{"compound": "BaCaTi2O6", "space_group": "P4/mmm", "system": "uniaxial strain ε = -0.8% along [110]", "method": "DFT (r2SCAN)", "average electron effective mass [mₑ]": 0.62}
{"compound": "Cr3Te2Se", "space_group": "P-6m2", "system": "lattice parameters set to V3Te2Se values", "method": "DFT (PBE)", "net magnetic moment μ [μB per atom]": 1.8}
{"compound": "Ru2Ni", "space_group": "P4/nmm", "system": "(100) biaxial strain, ε = -2%", "method": "DFT (r2SCAN)", "atomic volume [Å^3/atom]": 12}
{"compound": "K3GaO3", "space_group": "C2/m", "method": "DFT (PBE)", "atomic volume [Å^3/atom]": 19}
{"compound": "ordered Hf0.5Zr0.5N", "space_group": "P4/mmm", "method": "SCAN", "atomic volume [Å^3/atom]": 12}
{"compound": "InGaN2", "space_group": "P3m1", "system": "+0.75% biaxial strain in the (0001) plane", "method": "GW (G0W0@PBE)", "calculated lowest direct band-gap energy E_dir [eV]": 1.095, "experimental value": "In0.5Ga0.5N (alloy, wurtzite, P63mc): band gap 1.75 eV (film, 295 K, optical absorption)"}
{"compound": "Fe5B2Si", "space_group": "I4/mcm", "method": "PET-OMat-S (machine-learned potential)", "atomic volume [Å^3/atom]": 10}
{"compound": "ScPb2SbO6", "space_group": "Imm2", "system": "(100) biaxial strain, ε = -0.8%", "method": "DFT (PBE)", "harmonic mean of the directional hole effective masses [mₑ]": 0.693, "energy relative to the unstrained structure [meV per atom]": 1.312, "mean in-plane stress (negative in compression) [GPa]": -1.754}